First-principles data

We ran GGA-PBE on Ti2NbN3 (space group P-3m1) and found that its volume per atom is 10.0 Å³ per atom. When ZrPtS4 (space group P2/m) (-2% (100) biaxial strain) is calculated with PBE+D3(BJ), the volume per atom is 19.2 Å³ per atom. When AgSe2NbO7 (space group Cmcm) is calculated with r2SCAN+D3(BJ), the volume per atom is 13.8 Å³ per atom. In experiments on it, the volume is 14.10 Å³/atom (293 K, diffraction). We ran rev-vdW-DF2 on theophrastite (H2NiO2) (input structure in space group P-3m1) and found that its volume per atom is 7.6 Å³ per atom. When it is measured, the volume is 7.80 Å³/atom (293 K, diffraction).